Simulation summary

Measurements on Cu2ZnSnS4 (kesterite, I-4) find a density of 4.547 g/cm³ (powder, X-ray density, X-ray diffraction).
Task: estimate the r2SCAN result for Cu2ZnSnS4 (Fmm2).
Answer: unit-cell parameter a 7.642 Å, b lattice parameter 7.642 Å, cell parameter along the c axis 10.85 Å, ρ_calc 4.605 g/cm3 and average nearest-neighbor distance ⟨d_NN⟩ 2.320 Å

Q: What does r2SCAN give for Mn2Pd3Ni (C2/m)?
A: The unit-cell parameter a is 8.221 Å, the b lattice parameter is 3.997 Å, the cell parameter along the c axis is 5.337 Å, the ρ_calc is 9.478 g/cm3, the average nearest-neighbor distance ⟨d_NN⟩ is 2.635 Å and the ∠(a, c) of the conventional cell is 102.9 degrees.

In experiments on C2N2S2Se (Pnma), a = 9.89, b = 13.036, c = 4.423 Å (diffraction structure refinement, on the paper's own axes).
Task: estimate the r²SCAN+D3(BJ) result for C2N2S2Se (Pnma) (ε_biax = +1.2% in the (001) plane).
Answer: unit-cell parameter a 9.763 Å, b lattice parameter 13.06 Å, cell parameter along the c axis 4.261 Å, ρ_calc 2.385 g/cm3, average nearest-neighbor distance ⟨d_NN⟩ 1.462 Å and smallest first-neighbour distance of carbon 1.163 Å

Task: estimate the r2SCAN result for CsMg2Cu2As3 (Pmmm) (at 1 GPa).
Answer: unit-cell parameter a 3.917 Å, b lattice parameter 4.327 Å, cell parameter along the c axis 10.79 Å, ρ_calc 4.846 g/cm3, average nearest-neighbor distance ⟨d_NN⟩ 2.671 Å and smallest first-neighbour distance of magnesium 2.548 Å

In the lab, BaGa2B2O7 (Cmcm) shows a = 11.743, b = 8.708, c = 5.804 Å (diffraction, on the paper's own axes).
Q: What does HSE06 give for BaGa2B2O7 (Cmcm)?
A: The unit-cell parameter a is 11.79 Å, the b lattice parameter is 8.701 Å, the cell parameter along the c axis is 5.841 Å, the ρ_calc is 4.549 g/cm3, the average nearest-neighbor distance ⟨d_NN⟩ is 1.636 Å and the smallest first-neighbour distance of barium is 2.735 Å.

Measurements on BaBe2ZnB2O6F2 (P-3) at ambient pressure find a = 4.6, c = 7.704 Å (293 K, X-ray diffraction).
Q: What does HSE06 give for BaBe2ZnB2O6F2 (P-3) (at 4 GPa)?
A: The unit-cell parameter a is 4.572 Å, the cell parameter along the c axis is 7.540 Å, the ρ_calc is 4.579 g/cm3, the average nearest-neighbor distance ⟨d_NN⟩ is 1.585 Å, the smallest first-neighbour distance of barium is 2.677 Å and the maximum first-shell Ba–neighbour separation r_max is 2.964 Å.

Experimentally, SiO2 (coesite, C2/c) has a = 7.143, c = 12.36 Å (296 K, monoclinic setting with gamma = 120 deg, X-ray diffraction, on the paper's own axes). Experimentally, unstrained SiO2 (α tridymite, C2/c) has a density of 2270 kg/m³.
Task: estimate the HSE06 result for coesite (SiO2) (ε_biax = -0.8% in the (010) plane).
Answer: unit-cell parameter a 7.135 Å, b lattice parameter 12.47 Å, cell parameter along the c axis 7.121 Å, ρ_calc 2.906 g/cm3, average nearest-neighbor distance ⟨d_NN⟩ 1.608 Å and smallest first-neighbour distance of silicon 1.599 Å

Task: estimate the HSE06 result for Ba5SnS6 (C2/m) (-1.5% biaxial strain in the (100) plane).
Answer: unit-cell parameter a 7.823 Å, b lattice parameter 13.21 Å, cell parameter along the c axis 7.617 Å, ρ_calc 4.453 g/cm3, average nearest-neighbor distance ⟨d_NN⟩ 3.086 Å and smallest first-neighbour distance of barium 3.126 Å

Q: What does HSE06 give for Cs2GeClBr3 (Immm) (ε_biax = -3% in the (001) plane)?
A: The unit-cell parameter a is 5.175 Å, the b lattice parameter is 5.383 Å, the cell parameter along the c axis is 18.41 Å, the ρ_calc is 3.974 g/cm3, the average nearest-neighbor distance ⟨d_NN⟩ is 2.996 Å and the smallest first-neighbour distance of chlorine is 2.587 Å.

Q: What does r2SCAN give for Ag4Cd4Bi (I4/mmm)?
A: The unit-cell parameter a is 9.382 Å, the cell parameter along the c axis is 4.163 Å, the ρ_calc is 9.880 g/cm3 and the average nearest-neighbor distance ⟨d_NN⟩ is 2.968 Å.

Q: What does PBEsol give for Fe3N2 (R-3c) (parallel spins)?
A: The unit-cell parameter a is 4.698 Å, the cell parameter along the c axis is 13.18 Å, the ρ_calc is 7.736 g/cm3 and the average nearest-neighbor distance ⟨d_NN⟩ is 1.851 Å.

Q: What does PBEsol give for Cu2InAlO4 (P2/m) (at 4.5 GPa)?
A: The unit-cell parameter a is 5.349 Å, the b lattice parameter is 3.018 Å, the cell parameter along the c axis is 5.940 Å, the ρ_calc is 6.053 g/cm3, the average nearest-neighbor distance ⟨d_NN⟩ is 1.870 Å and the smallest first-neighbour distance of oxygen is 1.817 Å.

Q: What does HSE06 give for NaAgGa2Te4 (I-42m)?
A: The unit-cell parameter a is 6.078 Å, the cell parameter along the c axis is 14.03 Å, the ρ_calc is 5.003 g/cm3 and the average nearest-neighbor distance ⟨d_NN⟩ is 2.716 Å.

Q: What does r2SCAN give for Ti4NbMo3Fe4 (P2/m) (at 16 GPa)?
A: The unit-cell parameter a is 5.028 Å, the b lattice parameter is 5.016 Å, the cell parameter along the c axis is 6.489 Å, the ρ_calc is 8.072 g/cm3, the average nearest-neighbor distance ⟨d_NN⟩ is 2.493 Å and the smallest first-neighbour distance of iron is 2.388 Å.

Q: What does r2SCAN give for RuCoIr6 (P4/mmm) (at 2.5 GPa)?
A: The unit-cell parameter a is 3.793 Å, the cell parameter along the c axis is 7.588 Å, the ρ_calc is 19.98 g/cm3, the average nearest-neighbor distance ⟨d_NN⟩ is 2.674 Å, the smallest first-neighbour distance of cobalt is 2.671 Å and the maximum first-shell Co–neighbour separation r_max is 2.682 Å.

Q: What does r2SCAN give for InAuAs2 (C2/m)?
A: The unit-cell parameter a is 11.57 Å, the b lattice parameter is 3.685 Å, the cell parameter along the c axis is 4.394 Å, the ρ_calc is 8.560 g/cm3, the average nearest-neighbor distance ⟨d_NN⟩ is 2.591 Å and the ∠(a, c) of the conventional cell is 107.1 degrees.

When DyCuOSe (P4/nmm) is measured, a = 3.885, c = 8.701 Å (powder X-ray diffraction).
Task: estimate the PBEsol result for DyCuOSe (P4/nmm).
Answer: unit-cell parameter a 3.857 Å, cell parameter along the c axis 8.574 Å, ρ_calc 8.356 g/cm3, average nearest-neighbor distance ⟨d_NN⟩ 2.351 Å, smallest first-neighbour distance of oxygen 2.228 Å and maximum first-shell O–neighbour separation r_max 2.228 Å

Task: estimate the r2SCAN result for AgPtCuAl5 (P4mm) (ε_[001] = -1.5%, uniaxial).
Answer: unit-cell parameter a 2.842 Å, cell parameter along the c axis 14.77 Å, ρ_calc 6.978 g/cm3, average nearest-neighbor distance ⟨d_NN⟩ 2.667 Å, smallest first-neighbour distance of platinum 2.636 Å and maximum first-shell Pt–neighbour separation r_max 2.842 Å

Q: What does PBEsol give for ScCr2AlO6 (R3) (ε_[0001] = -0.8%, uniaxial)?
A: The unit-cell parameter a is 5.012 Å, the cell parameter along the c axis is 13.44 Å, the ρ_calc is 4.634 g/cm3, the average nearest-neighbor distance ⟨d_NN⟩ is 1.935 Å, the smallest first-neighbour distance of scandium is 2.023 Å and the maximum first-shell Sc–neighbour separation r_max is 2.189 Å.

Q: What does HSE06+D3 give for CaAt2 (P-3m1) (+2% biaxial strain in the (0001) plane)?
A: The unit-cell parameter a is 4.681 Å, the cell parameter along the c axis is 7.247 Å, the ρ_calc is 5.555 g/cm3, the average nearest-neighbor distance ⟨d_NN⟩ is 3.253 Å, the smallest first-neighbour distance of astatine is 3.253 Å and the maximum first-shell At–neighbour separation r_max is 3.253 Å.

Q: What does HSE06 give for Ba9Ge4O (I4/m) (+0.5% uniaxial strain along [001])?
A: The unit-cell parameter a is 13.49 Å, the cell parameter along the c axis is 5.610 Å, the ρ_calc is 5.021 g/cm3, the average nearest-neighbor distance ⟨d_NN⟩ is 3.066 Å, the smallest first-neighbour distance of oxygen is 2.713 Å and the maximum first-shell O–neighbour separation r_max is 2.805 Å.

Q: What does HSE06+D3 give for PNO2F6 (C2/m)?
A: The unit-cell parameter a is 8.730 Å, the b lattice parameter is 5.681 Å, the cell parameter along the c axis is 4.904 Å, the ρ_calc is 2.608 g/cm3, the average nearest-neighbor distance ⟨d_NN⟩ is 1.465 Å and the ∠(a, c) of the conventional cell is 91.09 degrees.

Q: What does r2SCAN give for Rb2PdPtO4 (Amm2) (ε_biax = +2.4% in the (100) plane)?
A: The unit-cell parameter a is 5.958 Å, the b lattice parameter is 4.886 Å, the cell parameter along the c axis is 12.34 Å, the ρ_calc is 4.960 g/cm3, the average nearest-neighbor distance ⟨d_NN⟩ is 2.200 Å and the smallest first-neighbour distance of oxygen is 1.965 Å.

Task: estimate the r2SCAN result for RuCuAl4 (C2/m) (ε_[100] = -3%, uniaxial).
Answer: unit-cell parameter a 8.604 Å, b lattice parameter 3.204 Å, cell parameter along the c axis 6.351 Å, ρ_calc 5.520 g/cm3, average nearest-neighbor distance ⟨d_NN⟩ 2.577 Å and smallest first-neighbour distance of copper 2.559 Å

Task: estimate the r2SCAN result for Sc8AlInBi2N4 (Imm2) (ε_biax = +2% in the (001) plane).
Answer: unit-cell parameter a 3.387 Å, b lattice parameter 29.41 Å, cell parameter along the c axis 5.673 Å, ρ_calc 5.732 g/cm3, average nearest-neighbor distance ⟨d_NN⟩ 2.451 Å and smallest first-neighbour distance of indium 3.142 Å

Task: estimate the r2SCAN result for ScPb2TaO6 (P4/mmm).
Answer: unit-cell parameter a 4.056 Å, cell parameter along the c axis 8.197 Å, ρ_calc 9.065 g/cm3 and average nearest-neighbor distance ⟨d_NN⟩ 2.145 Å

Q: What does r²SCAN+D3(BJ) give for C10H8As3O6V (C2)?
A: The unit-cell parameter a is 10.07 Å, the b lattice parameter is 14.24 Å, the cell parameter along the c axis is 6.525 Å, the ρ_calc is 2.299 g/cm3, the average nearest-neighbor distance ⟨d_NN⟩ is 1.282 Å and the ∠(a, c) of the conventional cell is 129.5 degrees.

Q: What does PBEsol give for FeCo3Pd (P-1) (ε_[010] = +1%, uniaxial)?
A: The unit-cell parameter a is 5.669 Å, the b lattice parameter is 6.729 Å, the cell parameter along the c axis is 6.721 Å, the ρ_calc is 9.722 g/cm3, the average nearest-neighbor distance ⟨d_NN⟩ is 2.459 Å and the smallest first-neighbour distance of iron is 2.428 Å.

Task: estimate the r2SCAN result for La2Pt4InSi3 (P-4m2) (ε_biax = -1% in the (001) plane).
Answer: unit-cell parameter a 4.291 Å, cell parameter along the c axis 10.41 Å, ρ_calc 10.89 g/cm3, average nearest-neighbor distance ⟨d_NN⟩ 2.632 Å, smallest first-neighbour distance of indium 2.644 Å and maximum first-shell In–neighbour separation r_max 2.644 Å

As measured, RbUO3Cl (P21/m) has a = 7.36, b = 4.113, c = 8.556 Å (single crystal, 296 K, single-crystal X-ray diffraction, on the paper's own axes).
Q: What does r2SCAN give for RbUO3Cl (P21/m) (ε_[100] = +1%, uniaxial)?
A: The unit-cell parameter a is 7.476 Å, the b lattice parameter is 4.114 Å, the cell parameter along the c axis is 8.604 Å, the ρ_calc is 5.279 g/cm3, the average nearest-neighbor distance ⟨d_NN⟩ is 2.251 Å and the smallest first-neighbour distance of rubidium is 2.871 Å.

Q: What does r2SCAN give for CoPtNi2Si4 (I4mm) (ε_biax = -1.2% in the (001) plane)?
A: The unit-cell parameter a is 3.616 Å, the cell parameter along the c axis is 14.52 Å, the ρ_calc is 8.466 g/cm3, the average nearest-neighbor distance ⟨d_NN⟩ is 2.294 Å, the smallest first-neighbour distance of nickel is 2.280 Å and the maximum first-shell Ni–neighbour separation r_max is 2.283 Å.

Task: estimate the r2SCAN result for Sr4CrFeO6 (C2/m) (+0.8% uniaxial strain along [001]).
Answer: unit-cell parameter a 5.262 Å, b lattice parameter 12.94 Å, cell parameter along the c axis 5.307 Å, ρ_calc 5.119 g/cm3, average nearest-neighbor distance ⟨d_NN⟩ 2.163 Å and smallest first-neighbour distance of strontium 2.505 Å